Calculated properties

With r2SCAN meta-GGA, we obtain for triclinic Bi1 Cu2 K1 S3 (space group P-1, #2) a volume of 22.4 Å3/atom.
Calculations on orthorhombic Ca3 Pb1 Se4 (space group Pmmm, #47) with r2SCAN meta-GGA yield a volume of 27.1 Å3/atom.
Calculations on orthorhombic Ba1 La1 Nb2 O6 (space group Cmmm, #65) with r2SCAN meta-GGA yield a volume of 13.6 Å3/atom.
With r2SCAN meta-GGA, we obtain for orthorhombic Nb1 Ta1 W1 (space group Fmm2, #42) a volume of 17.2 Å3/atom.
Calculations on cubic Mn1 Pt7 (space group Fm-3m, #225) with r2SCAN meta-GGA yield a volume of 15.2 Å3/atom.
With r2SCAN meta-GGA, we obtain for hexagonal Hf2 Te1 (space group P6_3/mmc, #194) a volume of 23.5 Å3/atom.
With r2SCAN meta-GGA, we obtain for Zr3Ge (space group P42/n) a volume of 21.1 Å3/atom.
Calculations on InVO4-I with HSE06 hybrid DFT yield a volume of 13.8 Å3/atom. Measurements on InVO4 (Cmcm) find a volume of 13.53 Å³/atom (diffraction).
With r2SCAN meta-GGA, we obtain for rhombohedral Ba3 Nb2 O8 (space group R-3, #148) a volume of 17.5 Å3/atom. As measured, Ba3 Nb2 O8 (R-3m) has a volume of 17.29 Å³/atom (diffraction).
Calculations on BaGdPd2P2 (space group P63/mmc) with r2SCAN meta-GGA yield a volume of 21.8 Å3/atom.
Calculations on trigonal Ge1 In1 Se3 (space group P-31m, #162) with HSE06 hybrid DFT yield a volume of 28.6 Å3/atom.
Calculations on tetragonal Rh2 Zn3 (space group P4/m, #83) with r2SCAN meta-GGA yield a volume of 13.5 Å3/atom.
With HSE06 hybrid DFT, we obtain for Sc3AsTe3 (space group P21/m) a volume of 26.9 Å3/atom.
Calculations on Bi4TeS5 (space group C2/m) with r²SCAN+rVV10 yield a volume of 29.6 Å3/atom.
Calculations on triclinic Nb2 Se9 (space group P-1, #2) with r²SCAN+rVV10 yield a volume of 26.0 Å3/atom.
With r²SCAN+rVV10, we obtain for tetragonal Ag1 Bi2 Gd1 (space group P4/nmm, #129) a volume of 26.2 Å3/atom.